DFT results

When Rh₂S₃ (#60) (r2SCAN-optimized structure) is calculated with DD-RSH-CAM with spin-orbit coupling, the calculated band gap is 0.98 eV. Measurements on it find a band gap of 0.8 eV (300 K, thermal activation).

When Hg3AsS4Cl (P63mc) is calculated with LAK, the volume is 26.4 Å³ per atom.

When LiClO4 (Pnma) is calculated with DFT (PBE), the formation energy is -0.54 eV per atom. Experimentally, it has a formation enthalpy of -0.6576 eV/atom (298 K).

We ran revTPSS on Bi₂Ga₄O₉ (#55) and found that its formation energy is -1.68 eV per atom.

We ran vdW-DF-cx on rock-salt EuO and found that its isotropic shear modulus is 69.9 GPa, its isotropic Young's modulus is 173 GPa, its isotropic Poisson's ratio is 0.238, its elastic constant C11 is 239 GPa, its elastic constant C12 is 46.0 GPa and its elastic constant C13 is 46.0 GPa. When it is measured, the C11 is 192 GPa (single crystal, 78 K, ultrasonic velocities) and the C12 is 42.5 GPa (78 K).

We ran B3LYP on As₂BaMn₂ (#139) (r2SCAN-optimized structure) and found that its calculated band gap is 1.53 eV. When it is measured, the band gap is 0.86 eV (single crystal, infrared transmission).

We ran HSE06+D3 on Ta2NiS5 (Cmcm) and found that its formation energy is -1.03 eV per atom.

When Li2SiO3 (Cmc21) (on the r2SCAN structure) is calculated with QSGW with the vertex, the calculated band gap is 9.72 eV.

When K3Cr2P3S12 (P21/c) is calculated with DFT (PBEsol) (remark: in its own antiferromagnetic order), the magnetic moment is 0.00 μB per atom.

When filled skutterudite CeFe₄P₁₂ is calculated with r2SCANh, the volume is 13.6 Å³ per atom.

When CaI₂ (#164) is calculated with PBE0, the volume is 45.8 Å³ per atom.

We ran MS2 on TmAu2 (I4/mmm) and found that its volume is 19.4 Å³ per atom. In experiments on it, the volume is 19.69 Å³/atom (diffraction).

When paraelectric SbSI (Pnma) is calculated with AM05, the isotropic shear modulus is 5.31 GPa, the isotropic Young's modulus is 12.2 GPa, the isotropic Poisson's ratio is 0.152, the elastic constant C11 is 9.7 GPa, the elastic constant C12 is 0.9 GPa and the elastic constant C13 is 1.0 GPa.

When O₆RbScSe₂ (#186) (r2SCAN-optimized structure) is calculated with B3LYP, the calculated band gap is 6.22 eV. In experiments on it, the optical gap is 4.9 eV (298 K, UV-vis diffuse reflectance).

When c-N₄Zr₃ (#220) is calculated with HSE06+D3, the calculated least direct gap is 1.60 eV. Experimentally, N4Zr3 (I-43d) has a band gap of 1.6 eV (cubic (c-N4Zr3)).

We ran B3LYP on orthorhombic I (#64) (remark: it relaxed far from the starting structure) and found that its calculated least direct gap is 2.54 eV. As measured, it has a band gap of 1.35 eV (electrical and photoconductivity measurements).

We ran revPBE on ZnCr2O4 (Fd-3m) and found that its isotropic shear modulus is 65.6 GPa, its isotropic Young's modulus is 174 GPa, its isotropic Poisson's ratio is 0.325, its elastic constant C11 is 238 GPa, its elastic constant C12 is 130 GPa and its elastic constant C13 is 130 GPa.

When GaS₉SbSm₄ (#41) is calculated with revPBE, the volume is 24.0 Å³ per atom. As measured, it has a volume of 22.52 Å³/atom (293 K, diffraction).

We ran r2SCANh on B₄Y (#127) and found that its formation energy is -0.66 eV per atom. In experiments on B4Y (P4/mbm), the formation enthalpy is -0.5425 eV/atom (UB4 type, 298 K, reaction calorimetry with Pt).

When cubic Laves phase Al₂Ca is calculated with vdW-DF-cx, the elastic constant C33 is 118 GPa, the elastic constant C44 is 42.7 GPa and the elastic constant C66 is 42.7 GPa.

We ran HSE06+D3 on antimonselite (Sb₂Se₃) and found that its lattice constant a is 11.498 Å, its lattice constant b is 3.930 Å and its lattice constant c is 11.348 Å. Experiment gives it a = 11.77, b = 3.962, c = 11.62 Å (diffraction, on the paper's own axes).

We ran HSEsol on rock-salt CNb (remark: without LO-TO splitting) and found that its highest zone-center phonon is 562 cm⁻¹. Measurements on it find a zone-centre TO phonon of 17 THz (zone-centre optical mode, TO and LO not distinguished).

We ran r2SCAN+D4 on alpha-CaF₂ and found that its lattice constant a is 5.429 Å. In the lab, it shows a = 5.463 Å.

When rock-salt SrTe is calculated with revPBE+D3, the bulk modulus is 36 GPa. As measured, it has a bulk modulus of 40 GPa (powder, high-pressure X-ray diffraction).

We ran PBE+D3 on Al (Fm-3m) and found that its isotropic shear modulus is 38.1 GPa, its isotropic Young's modulus is 99.9 GPa, its isotropic Poisson's ratio is 0.311, its elastic constant C11 is 132 GPa, its elastic constant C12 is 66.6 GPa and its elastic constant C13 is 66.6 GPa. Experimentally, it has a shear modulus of 26 GPa (typical value), a Young's modulus of 70 GPa (fcc), a Poisson's ratio of 0.345 (fcc), a C11 of 106.75 GPa (single crystal, 298 K) and a C12 of 61.9 GPa (fcc, single crystal, extrapolated to 0 K).

When BaCu₂GeS₄ (#152) is calculated with r2SCANh, the formation energy is -1.01 eV per atom.

We ran r2SCAN+rVV10, at 300 K with vibrations on As₂In₂Sr (#194) and found that its volume is 28.4 Å³ per atom.

When Rh is calculated with B3LYP, the elastic constant C33 is 401 GPa, the elastic constant C44 is 159 GPa and the elastic constant C66 is 159 GPa. When it is measured, the C44 is 184 GPa (fcc, 300 K).

When InP₂Se₆Tl (#2) (at the r2SCAN+rVV10 geometry) is calculated with G₀W₀@r2SCAN, plus r2SCAN's shift by spin-orbit coupling, the calculated band gap is 2.46 eV.

We ran rev-vdW-DF2 on Ce₇Ni₃ (#186) and found that its spin moment of Ce is 0.00 μB.

We ran MS2 on Au₂Y (#139) and found that its volume is 20.4 Å³ per atom.

When CdTe is calculated with DFT-LDA, the isotropic shear modulus is 15.3 GPa, the isotropic Young's modulus is 41.4 GPa, the isotropic Poisson's ratio is 0.350, the elastic constant C11 is 58.3 GPa, the elastic constant C12 is 39.9 GPa and the elastic constant C13 is 39.9 GPa. When it is measured, the shear modulus is 14.2 GPa, the Young's modulus is 38.4 GPa, the Poisson's ratio is 0.41 (zincblende), the C11 is 53.3 GPa (single crystal, 293 K, ultrasonic) and the C12 is 36.7 GPa (cubic).